Simulation summary

Compound  Space group  System  Method  Remark  Result  lab value
In$_{4}$SiS$_{4}$  Cc  -2% uniaxial strain along [010]  SevenNet-l3i5 (machine-learned potential)  -  atomic volume 26.9 Å³/atom  -
ordered Mg$_{0.25}$Cd$_{0.5}$Hg$_{0.25}$Te  P3m1  -  PET-OMat-S (machine-learned potential)  -  arithmetic mean of the Voigt and Reuss shear moduli 12.62 GPa; polycrystalline Young's modulus (Hill) 33.56 GPa; elastic modulus C$_{11}$ 51.78 GPa; elastic modulus C$_{12}$ 27.68 GPa; elastic modulus C$_{13}$ 19.88 GPa; elastic modulus C$_{33}$ 57.14 GPa  -
FeCo$_{3}$Zn$_{4}$  P4/mmm  +3% biaxial strain in the (001) plane, other dimensions held  DFT-PBEsol  -  electronic density of states near the Fermi level (within about 0.2 eV) 1.425 states/eV per atom; spin polarization near E$_{F}$ -79.67 %; largest local spin magnetic moment μ$_{spin}$ 2.460 μ_B; total energy per atom referenced to zero strain 21.39 meV atom⁻¹; mean biaxial stress (tension positive) 9.354 GPa  -
W5Mo7  P2/m  -2% biaxial strain in the (001) plane  DFT (LDA)  -  computed VBM–CBM gap 0.00 eV  -
In$_{5}$N$_{4}$P  R3m  -  PET-MAD-S 1.6 (machine-learned potential)  -  elastic modulus C$_{44}$ 35.97 GPa; Poisson's ratio (Hill) 0.337; theoretical Vickers hardness (H$_{v}$, empirical model) 6.342 GPa; longitudinal sound velocity v$_{l}$ (polycrystalline) 5.182 km s⁻¹; transverse wave speed c$_{T}$ in a polycrystalline solid 2.572 km s⁻¹; Debye temperature from elastic constants 332.4 K  -
Y$_{2}$Ni$_{5}$Si$_{2}$  P4/mmm  -  DFT (r2SCAN)  -  atomic volume 14.5 Å³/atom  -
SrCu$_{3}$O$_{4}$  Cmmm  -  MACE-MPA-0 (machine-learned potential)  -  lowest optical phonon frequency at Γ (imaginary shown as negative) 92.81 1/cm  -
Ni$_{3}$Co  P6$_{3}$/mmc  +1.2% biaxial strain in the (0001) plane  hybrid DFT (HSE06)  -  electronic density of states near the Fermi level (within about 0.2 eV) 0.402 states/eV per atom; spin polarization near E$_{F}$ -49.67 %; largest local spin magnetic moment μ$_{spin}$ 2.317 μ_B  unstrained Ni3Co (Fm-3m): ordered moment = 1.9 μB (for Co, neutron diffraction)
Ca$_{3}$Ga$_{3}$Si$_{2}$SbO$_{14}$  P321  +3% biaxial strain in the (0001) plane  DFT (r2SCAN)  -  atomic volume 12.9 Å³/atom  -
C$_{4}$H$_{12}$Br$_{4}$CuN$_{2}$  C2/c  at 3 GPa  r²SCAN+D3(BJ)  -  net magnetic moment μ 0.04 μB/atom  -
Cd$_{2}$Pb  Fm$\bar{3}$m  -  DFT (r2SCAN)  -  atomic volume 29.0 Å³/atom  -
ordered NiIr$_{2}$Ga$_{0.5}$Al$_{0.5}$  P4/mmm  -  MACE-MPA-0 (machine-learned potential)  without LO-TO splitting  top zone-centre optical mode 296 1/cm  -
Hf3Ga2  P4/mbm  on the lattice of Hf3Si2  SevenNet-l3i5 (machine-learned potential)  -  B$_{0}$ 169 GPa  -
C5H5BrClN  Pca21  at 1.5 GPa  r²SCAN+D3(BJ)  -  lattice parameter a 14.18 angstrom; b-axis length 4.040 angstrom; unit-cell parameter c 10.30 angstrom; density 2.188 g/cm³; mean NN distance 1.221 angstrom; minimum first-shell coordination distance d$_{min}$ of H 1.068 angstrom  C5H5BrClN (Pca21): a = 14.274, b = 4.44, c = 10.581 Å (297 K, diffraction, on the paper's own axes)
InFe$_{5}$S$_{8}$  C2/m  -  MACE-MPA-0 (machine-learned potential)  -  B$_{0}$ 62 GPa  -
LiGa$_{3}$As$_{2}$Se$_{2}$  P$\bar{4}$m2  -  DFT (r2SCAN)  -  B$_{0}$ 52 GPa  -